In the lab, unstrained SnO2 (P42/mnm) shows a volume of 11.91 Å³/atom (diffraction). With PBE+D3, we obtain for cassiterite (SnO2) (biaxially strained by +2% in the (001) plane) an atomic volume of 13 Å3/atom.

Calculations on cubic PbZrO3 with PBE (remark: doubtful; without LO-TO splitting) yield a highest Γ-point phonon frequency of 520 cm^-1.

In the lab, CuCr2Se4 (Fd-3m) shows an ordered moment of 2.64 μB (single crystal, for Cr, polarized neutron diffraction). Calculations on spinel CuCr2Se4 with PBEsol yield a DOS near EF (about ±0.4 eV) of 0.362 states/eV per atom, a spin polarization near EF of 64.63 % and a largest atomic spin magnetic moment of 2.881 μB.

As measured, unstrained RbAlSiO4 (Pna21) has a density of 3.14 g/cm³. With PBE, we obtain for RbAlSiO4 (P63, #173) (-3% [11-20] uniaxial strain) a c of 8.930 Å, a mass per unit volume of 3.155 g/cm3, a mean NN distance of 1.854 Å, a d_min(O–first shell) of 1.635 Å, a maximum first-shell O–neighbour separation r_max of 1.762 Å and a mean lateral strain ε_lat of 0.565 %.

With PBE, we obtain for high quartz (SiO2) (+2% [11-20] uniaxial strain) an E_strained − E_unstrained of 2.186 meV atom⁻¹ and a uniaxial stress (+ tensile, − compressive) of 2.593 GPa.

With HSE06@PBE, we obtain for InGa2P3 (P3m1) a computed energy band gap of 1.8 eV.

With PW91, we obtain for Pt4AgLiIn2 (P4/mmm, #123) (remark: doubtful: it includes the strain energy of another functional's geometry) an E_f of -0.4 eV/atom.

Calculations on corundum V2O3 (R-3c, #167) (same cell size and shape as Cr2O3) with optB88-vdW yield a magnetization M of 0.0 Bohr magnetons per atom.

As measured, unstrained CdTe (zincblende, F-43m) has a Poisson's ratio of 0.41, a longitudinal speed of sound of 3.4 km/s (300 K), a transverse speed of sound of 1.7 km/s (300 K) and a Debye temperature of 160 K (calorimetric, low-temperature limit). With SevenNet-0 (machine-learned potential), we obtain for cinnabar CdTe (P3121, #152) (same cell size and shape as HgTe) (remark: doubtful) an elastic stiffness constant C44 of 9.50 GPa, a VRH Poisson's ratio of 0.356, a speed of sound (longitudinal, polycrystalline) of 2.905 km/s, a polycrystalline shear wave velocity of 1.373 km/s and a Debye temperature from elastic constants of 143.2 K.

Calculations on BiPO5 (Cc, #9) with MACE-MPA-0 (machine-learned potential) yield an E_f of -1.6 eV/atom.

With PBE, we obtain for Ga2Al2NP3 (Pm) (+4.5% shear strain between [010] and [001]) a mean NN distance of 2.154 Å, a d_min(Al–first shell) of 1.947 Å and a maximum first-shell Al–neighbour separation r_max of 2.312 Å.

Calculations on W4Se3Te5 (Pm, #6) with LDA yield a DOS near EF (about ±0.4 eV) of 0.274 states/eV per atom.

With PBE+D3(BJ), we obtain for AgInNF (R3m, #160) an atomic volume of 15 Å3/atom.

Calculations on Zn3STe2 (Cm, #8) (biaxially strained by -3% in the (010) plane) with PBE yield an atomic volume of 25 Å3/atom.

Measurements on unstrained TiO2 (anatase, I41/amd) find a smallest direct gap of 3.98 eV (experiment quoted from earlier work). Calculations on TiO2 (P42/nmc, #137) (same cell size and shape as HfO2) with BLYP yield a computed Eg^dir of 2.000 eV.

Calculations on Hf5TaCN5 (P3m1, #156) (at 8 GPa) with PBE yield an atomic volume of 11 Å3/atom.

Calculations on YScTa2O8 (P2, #3) with MACE-MPA-0 (machine-learned potential) (remark: without LO-TO splitting) yield a highest Γ-point phonon frequency of 791 cm^-1.

Measurements on TaTe2 (C2/m) find a band gap of 0 eV (metallic, no gap). With PBE+D3(BJ), we obtain for monoclinic TaTe2 (C2/m, #12) a computed energy band gap of 0.0 eV.

With PBEsol, we obtain for BaTe3 (P-421m, #113) (+1.2% [100] uniaxial strain) an atomic volume of 33 Å3/atom.

With optB86b-vdW, we obtain for TaNbC (P-3m1, #164) (biaxially strained by -0.75% in the (11-20) plane) an atomic volume of 14 Å3/atom.

Calculations on a 2D form of FeGa2S4 (biaxially strained in plane by +0.75%) with PBEsol yield a mean NN distance of 2.294 Å, a geometric thickness (center to center of the outermost atoms) of 9.065 Å, a d_min(S–first shell) of 2.232 Å and a maximum first-shell S–neighbour separation r_max of 2.440 Å.

Calculations on ScGe2SbTe5 (P3m1, #156) with LDA yield an atomic volume of 28 Å3/atom.

Calculations on a 2D form of WSSe (+2% uniaxial strain along the shortest lattice vector) with vdW-DF-C09 yield a computed Eg^dir of 1.732 eV.

With PBEsol, we obtain for Sr2AuCrO4 (P4/mmm) (remark: not the ground state) a magnetization M of 0.5 Bohr magnetons per atom.

Experimentally, SrHfO3 (monoclinic) has a formation enthalpy of -1783.6 kJ/mol (298 K). With PW91, we obtain for tetragonal SrHfO3 (I4/mcm) (remark: doubtful: it includes the strain energy of another functional's geometry) an E_f of -3.5 eV/atom.

With revPBE, we obtain for Li2TaPO6 (R3, #146) an E_f of -2.1 eV/atom.

With PBEsol, we obtain for PdSe2 (Pa-3, #205) a DOS near EF (about ±0.4 eV) of 0.561 states/eV per atom, a shear modulus (VRH average) of 22.97 GPa, an E_Hill of 63.80 GPa, an elastic stiffness constant C11 of 119.8 GPa, an elastic stiffness constant C12 of 83.24 GPa and an elastic stiffness constant C44 of 26.74 GPa.

With MACE-MPA-0+D3(BJ) (machine-learned potential), we obtain for HgO (P3221) (+0.75% biaxial strain in the (0001) plane) (remark: without LO-TO splitting) a highest Γ-point phonon frequency of 554 cm^-1.

Calculations on Pb2CdSe3 (P-3m1, #164) with RPBE yield an elastic stiffness constant C33 of 67.25 GPa, an elastic stiffness constant C44 of 23.21 GPa, a VRH Poisson's ratio of 0.311, a speed of sound (longitudinal, polycrystalline) of 3.113 km/s, a polycrystalline shear wave velocity of 1.631 km/s and a Debye temperature from elastic constants of 176.2 K.

Calculations on LaYNi2Se6 (P4/mmm, #123) with LDA yield a DOS near EF (about ±0.2 eV) of 0.595 states/eV per atom.

With LDA (VWN), we obtain for Sc2FeAl3 (R-3m, #166) a magnetization M of 0.2 Bohr magnetons per atom.

With PBE, we obtain for Ge3SiO8 (Cmmm, #65) (biaxially strained by +0.5% in the (100) plane) an a of 6.227 Å, a unit-cell edge length b of 6.294 Å, a c of 5.742 Å, a mass per unit volume of 5.518 g/cm3, a mean NN distance of 1.852 Å and a d_min(O–first shell) of 1.807 Å.